DFT results

WSSe [P-6m2, #187] | PBE+D3(BJ) (remark: without LO-TO splitting) | maximum zone-center phonon frequency (no LO-TO splitting) 424 cm^-1 [lab value: WSSe (P3m1): highest zone-centre phonon = 422 cm⁻¹ (film, 1 layer, 10 K, Raman)]
RuMoSi [F-43m, #216], on the lattice of MoCoSi | optB88-vdW (remark: without LO-TO splitting) | maximum zone-center phonon frequency (no LO-TO splitting) 383 cm^-1